Computed values

monoclinic Ta2Nb2S7Te (Pm, No. 6) by rVV10 → bulk modulus B 47 GPa
hexagonal TiC (P-6m2, No. 187) by WC → density of states within about 0.2 eV of the Fermi energy 0.198 states/eV per atom, mean Fermi speed 2.446 10⁵ m/s
rock-salt SnSe (Fm-3m, No. 225), (111) plane strained biaxially by +2.25%, remaining dimensions unchanged by AM05 → E_strain 9.848 meV atom⁻¹, mean in-plane stress σ_∥ (positive = tensile) 2.499 GPa
rhombohedral Al2NiRu4W (R-3m, No. 166), ε_biax = -1.2% in the (10-10) plane by PBEsol → average volume per atom 13.1 Å3/atom
tetragonal Zn3FeLu4 (P4/mmm, No. 123) by LDA → density of states within about 0.2 eV of the Fermi energy 0.778 states/eV per atom
C16H11BrO (P21/c), at 1 GPa by rVV10 → average volume per atom 9.6 Å3/atom [observed: C16H11BrO (P21/c) at ambient pressure: volume 10.64 Å³/atom (153 K, diffraction)]
rhombohedral Ga3Al2P4As (R3m, No. 160) by HSE06 → calculated lowest direct bandgap 2.466 eV
tetragonal Co6FeW (P4/mmm, No. 123) by PBEsol (remark: not the ground state) → density ρ 11.48 g/cm³, cell length c 3.496 Å
monoclinic InWOCl4 (C2/m, No. 12) by r2SCAN+rVV10 (remark: doubtful: the average over energy may be far from the value at the Fermi level itself, and can even change the other way) → density of states within about 0.2 eV of the Fermi energy 0.790 states/eV per atom
tetragonal NiGdO2 (P4/mmm, No. 123) by HSE06 → elastic modulus C13 50.77 GPa, elastic modulus C33 289.6 GPa, elastic modulus C44 33.92 GPa, maximum spin magnetic moment on a single atom 6.976 μ_B, VRH Poisson's ratio 0.309, longitudinal sound velocity v_l (polycrystalline) 5.473 km s⁻¹
V7Zn (I4/mmm) by HSE06 → density of states within about 0.2 eV of the Fermi energy 0.863 states/eV per atom
orthorhombic Hg3AuSr4 (Pmm2, No. 25) by SevenNet-0 (machine-learned potential) → wavenumber of the lowest-lying optical phonon at the Brillouin zone centre (negative if imaginary) 22.60 cm-1